First-principles data

## pyrite FeS₂ [Pa-3, no. 205]
AM05 results
bulk modulus B0: 183 GPa
experiment: bulk modulus 143 GPa (pyrite, from single-crystal elastic constants)

## ZnAl₂O₄ spinel [Fd-3m, no. 227]
PET-OMat, Reuss's bound at 300 K, on a structure that the potential relaxed and DFT didn't results
bulk modulus B0: 182 GPa
experiment: bulk modulus 202 GPa (normal spinel, powder)

## β-FeB [Pnma]
r²SCAN0 results
spin contribution to the Fe magnetic moment: 3.16 Bohr magnetons
experiment: ordered moment 1.1 μB (for Fe, 4 K, magnetisation)

## La10OSe14 [I41/acd]
PBE0 results
E_form: -2.43 eV atom⁻¹

## A15 Nb₃Au
HSE06+D3 results
unit-cell parameter a: 5.126 Å
experiment: a = 5.203 Å (W3O type (cP8), polycrystal, X-ray diffraction)

## forsterite (Mg₂SiO₄) [Pnma, no. 62]
PBE+D3 results
theoretical lowest direct bandgap: 4.84 eV
experiment: optical gap 8.4 eV (optical absorption and reflectivity)

## alpha-VIr [Cmmm]
r²SCAN+rVV10 results
total magnetic moment per atom: 0.00 μB/atom

## BaNiF4 [Cmc21]
r²SCAN+rVV10 results
unit-cell parameter a: 4.155 Å
unit-cell edge length b: 14.219 Å
lattice parameter c: 5.739 Å
experiment: a = 4.159, b = 14.492, c = 5.808 Å (296 K, diffraction, on the paper's own axes)

## Sr2PbO4-type Cd₂SnO₄, structure relaxed at the r²SCAN level
DD-r²SCANH with spin-orbit coupling results
theoretical band gap Eg: 2.81 eV

## LiYbW2O8 [P2/c]
PBE+D3 results
E_form: -2.43 eV atom⁻¹

## BiTaO₄ [Pnna, no. 52]
r²SCAN0 results
volume: 13.6 Å³/atom
experiment: volume 13.72 Å³/atom (diffraction)

## rocksalt RbBr
HSEsol results
electronic part of the relative permittivity (εel): 2.45
experiment: electronic permittivity 2.33

## Cs₂MgSn₃Se₈ [P2₁2₁2₁, no. 19]
rVV10 results
unit-cell parameter a: 7.988 Å
unit-cell edge length b: 12.654 Å
lattice parameter c: 18.727 Å
experiment: a = 7.905, b = 12.766, c = 18.474 Å (293 K, diffraction, on the paper's own axes)

## ordered scheelite-type Bi₃FeMo₂O₁₂
GGA-PBEsol results
remark: in its own antiferromagnetic order
total magnetic moment per atom: 0.00 μB/atom

## bixbyite-type Tm₂S₃
B3LYP results
volume: 25.3 Å³/atom
experiment: volume 24.35 Å³/atom (diffraction)

## cotunnite-type SrH2 [Pnma]
GGA-PBEsol results
theoretical lowest direct bandgap: 3.66 eV